DFT results

## Au3AsS3 in R3c
PBEsol results
volume: 20.6 Å³/atom

## half-Heusler titanium cobalt antimonide in F-43m
PET-OMat-S (machine-learned potential) results
volume: 17.0 Å³/atom

## orthorhombic tungsten ditelluride
r²SCAN+rVV10 results
volume: 26.3 Å³/atom

## orthorhombic nickel germanide in Pnma
SevenNet-l3i5 (machine-learned potential) results
volume: 13.6 Å³/atom
experiment: volume = 13.40 Å³/atom (diffraction)

## ordered Sn1.5Ge1.5N4 in P-6
PBEsol results
volume: 14.2 Å³/atom

## Ga8TeSSe6 in Cm
PET-OMat-S+D3(BJ) (machine-learned potential) results
volume: 24.8 Å³/atom

## TiSn3S4Te4 in R3m
PBEsol results
volume: 27.2 Å³/atom

## CuAl2S4 in R3m
PBE+D3(BJ) results
volume: 18.4 Å³/atom

## In2Al6As5N3 in Pm
PBEsol results
volume: 18.2 Å³/atom

## potassium tantalate in Amm2
PBE results
volume: 13.1 Å³/atom
experiment: KTaO3 (Pm-3m): volume = 12.69 Å³/atom (298 K, diffraction)

## Si2GeSn in Cm
r2SCAN results
volume: 23.9 Å³/atom

## wurtzite ZnTe in P63mc
PET-OMat-S+D3(BJ) (machine-learned potential) results
volume: 28.2 Å³/atom
experiment: volume = 27.59 Å³/atom (diffraction)

## double perovskite Ba2LiReO6 in Fm-3m
PBEsol results
volume: 13.2 Å³/atom

## YNiSb in F-43m
PBE results
volume: 21.5 Å³/atom
experiment: volume = 20.96 Å³/atom (diffraction)

## indium gallium phosphide In2GaP3 in I-4m2
PBEsol results
volume: 23.5 Å³/atom

## NaLiSeS in P3m1
PBE results
volume: 21.4 Å³/atom

## FeB-type YNi
r2SCAN results
volume: 20.0 Å³/atom
experiment: volume = 20.34 Å³/atom (diffraction)

## Ag5Cl3I2 in Immm
GFN1-xTB (tight binding) results
volume: 24.6 Å³/atom

## Fe2CoPd intermetallic in P4/mmm
PBEsol results
volume: 12.2 Å³/atom

## CdHgS2 in P3m1
Stillinger-Weber (force field) results
volume: 25.0 Å³/atom

## MoSi2-type Hf2Cu in I4/mmm
PET-OMat-S (machine-learned potential) results
volume: 18.7 Å³/atom
experiment: volume = 18.64 Å³/atom (diffraction)

## strontium lanthanum silicide SrLaSi4 in P2/c
MACE-MPA-0 (machine-learned potential) results
volume: 22.0 Å³/atom

## ordered Sn0.1Si0.4Ge0.5 in Cm
PET-OMAD-S (machine-learned potential) results
volume: 22.5 Å³/atom

## In4AsN3 in P-43m
PBE results
volume: 19.0 Å³/atom

## lithium molybdenum oxide LiMoO3 in R-3c
PET-MAD-S 1.6 (machine-learned potential) results
volume: 10.2 Å³/atom

## niobium tetrachloride in C2/m
LDA results
volume: 22.4 Å³/atom
experiment: volume = 24.57 Å³/atom (diffraction)

## InGa4P2Sb3 in Imm2
LDA results
volume: 25.6 Å³/atom

## Na3MnCPO7 in P21/m
PBEsol results
volume: 12.0 Å³/atom
experiment: volume = 12.01 Å³/atom (300 K, diffraction)

## lithium carbide LiC12 in P6/mmm
PBE+D3(BJ) results
volume: 8.6 Å³/atom

## selenium in P3121
PBE+D3(BJ) results
volume: 24.4 Å³/atom
experiment: volume = 27.26 Å³/atom (diffraction)

## BeGa2O4 in P21/m
MACE-MPA-0 (machine-learned potential) results
volume: 11.6 Å³/atom

## In2S3 in R-3c
PBE results
volume: 22.8 Å³/atom
experiment: volume = 21.83 Å³/atom (diffraction)